How well do first-principles methods describe CsMnF4 (P4/n)?

Lattice constant c: calculated: PBE+U 6.476 Å; r2SCAN 6.332 Å; HSE06 6.409 Å | experiment: 6.638 Å (293 K, diffraction); 6.307 Å (24.3 K)
Curie temperature: calculated: r2SCAN+U 60 K | experiment: 18.9 K
Volume: calculated: PBE+U 17.76 Å³/atom; r2SCAN+rVV10 16.29 Å³/atom; r2SCAN+U 16.78 Å³/atom; r2SCAN 16.7 Å³/atom | experiment: 17.45 Å³/atom (293 K, diffraction)
Lattice constant a: calculated: r2SCAN 7.957 Å; PBE+U 8.113 Å; HSE06 8.042 Å | experiment: 7.944 Å (tetragonal, 298 K, X-ray diffraction); 7.915 Å (24.3 K)
Bulk modulus: calculated: r2SCAN+rVV10 46 GPa; r2SCAN+U 41 GPa | experiment: 25 GPa (powder, 295 K, energy-dispersive X-ray diffraction under pressure)